Simulation summary

Formula, Space group, Case, Theory, Remark, Result, measured
tetragonal bismuth oxychloride, -, +4.5% uniaxial strain along [110], MACE-MPA-0+D3(BJ) (machine-learned potential), -, volume per atom 18.8 Å³ per atom, unstrained BiOCl (P4/nmm): volume 18.59 Å³/atom (diffraction)
cubic Fe₄ScLa, "F4̄3m, No. 216", -, RPBE, -, net magnetic moment μ 1.25 Bohr magnetons per atom, -
orthorhombic copper antimony disulfide, "Pnma, No. 62", +0.5% uniaxial strain along [001], GGA-PBEsol, -, computed smallest valence-to-conduction band gap at the same k-point 0.963 eV, "unstrained CuSbS2 (Pnma): smallest direct gap 1.45 eV (powder, diffuse reflectance)"
rhombohedral Ni₃Co₃FeMn, "R3̄m, No. 166", -0.8% biaxial strain in the (0001) plane, r²SCAN, -, N(E) within ~0.2 eV of E_F 0.633 states/eV per atom; spin polarization near E_F -56.01 %; largest on-site spin moment 3.310 μB, -
trigonal Al₄TeSeS₂, "P3m1, No. 156", -, LDA, -, harmonic mean of the directional hole effective masses 0.296 m₀, -
PdAuSn8, C222, -3% uniaxial strain along [010], MACE-MPA-0 (machine-learned potential), -, E_strain 3.108 meV per atom; tension-positive uniaxial stress -1.303 GPa, -
trigonal Ga₄TeSe₃, "P3m1, No. 156", -2% biaxial strain in the (0001) plane, RPBE+D3, -, volume per atom 26.2 Å³ per atom, -
tetragonal PdCoNi₂, "P4/mmm, No. 123", -, r²SCAN, -, N(E) within ~0.2 eV of E_F 0.927 states/eV per atom; average band velocity magnitude at E_F 3.583 10⁵ m/s; spin polarization near E_F -63.01 %; largest on-site spin moment 2.169 μB, -
triclinic Pb₄AsTe₂Br, "P1̄, No. 2", C2/m order, LDA, -, volume per atom 30.3 Å³ per atom, -
MgZnO2, R-3m, "-3% uniaxial strain along [0001], other dimensions held", GGA-PBEsol, -, avg. NN distance r_NN 2.091 Å; shortest bond length from O to its first coordination sphere 2.081 Å; maximum distance from O to its first-shell neighbors 2.119 Å, -
lead(II) oxide, -, "2D form, -2% biaxial strain in its plane", LDA, -, ionization energy 5.16 eV, -
rhombohedral TiLiO₂, "R3̄m, No. 166", -, r2SCAN+rVV10, -, computed band-gap energy 0.00 eV, -
monoclinic Ba₂SiN₂Cl₂, "C2/m, No. 12", -, GGA-PBE, -, conduction-band effective mass 0.52 m₀, -
α-silver gallium oxide, "R3̄m, No. 166", -, r²SCAN, -, computed smallest valence-to-conduction band gap at the same k-point 2.294 eV, AgGaO2 (Pna21): band gap 2.2 eV (powder)
CSi7, Pm, -, GGA-PBEsol, -, "speed of sound (shear waves, polycrystal) 5.066 km/s; elastic Debye temperature θ_D 648.8 K", -
trigonal AlIn₂As₃, "P3̄m1, No. 164", -, GGA-PBEsol, -, formation enthalpy -0.10 eV/atom, -
cubic SnCu₄SiO₈, "F4̄3m, No. 216", -, GGA-PBE, -, volume per atom 10.8 Å³ per atom, -
Fe9CoPd2, P4/mmm, +1.5% biaxial strain in the (001) plane, r²SCAN, -, N(E) within ~0.4 eV of E_F 0.596 states/eV per atom; spin polarization near E_F -57.01 %; largest on-site spin moment 3.031 μB, -
orthorhombic Ti₂WNbO₈, "Immm, No. 71", +3% uniaxial strain along [100], GGA-PBEsol, -, N(E) within ~0.4 eV of E_F 0.576 states/eV per atom; E_strain 7.869 meV per atom; tension-positive uniaxial stress 7.878 GPa, -
PbCaRu2O6, I-42m, -3% uniaxial strain along [100], MACE-MPA-0 (machine-learned potential), -, volume per atom 12.2 Å³ per atom, -
hexagonal Cr₂Ta, "P6₃/mmc, No. 194", +2.4% biaxial strain in the (11-20) plane, PET-OMAD-S (machine-learned potential), -, volume per atom 13.7 Å³ per atom, unstrained Cr2Ta (P63/mmc): volume 14.11 Å³/atom (diffraction)
rhombohedral GaInMg₃O₆, "R3m, No. 160", -, SevenNet-l3i5 (machine-learned potential), -, "elastic constant C44 50.31 GPa; ν_H 0.323; polycrystalline longitudinal elastic wave velocity v_l 6.685 km/s; speed of sound (shear waves, polycrystal) 3.416 km/s; elastic Debye temperature θ_D 495.2 K", -
tetragonal MoCrHf₂N₄, "P4mm, No. 99", -, PET-OMat-S (machine-learned potential), not the ground state, lowest optical phonon frequency at Γ (imaginary shown as negative) 82.67 cm⁻¹, -
Ta3Te4, C2/m, -, GGA-PBE, -, unit-cell parameter a 15.14 Å; b 3.570 Å; c-axis lattice parameter 6.818 Å; theoretical density 10.39 g/cm^3; avg. NN distance r_NN 2.789 Å; lattice parameter β (conventional cell) 114.0 °, -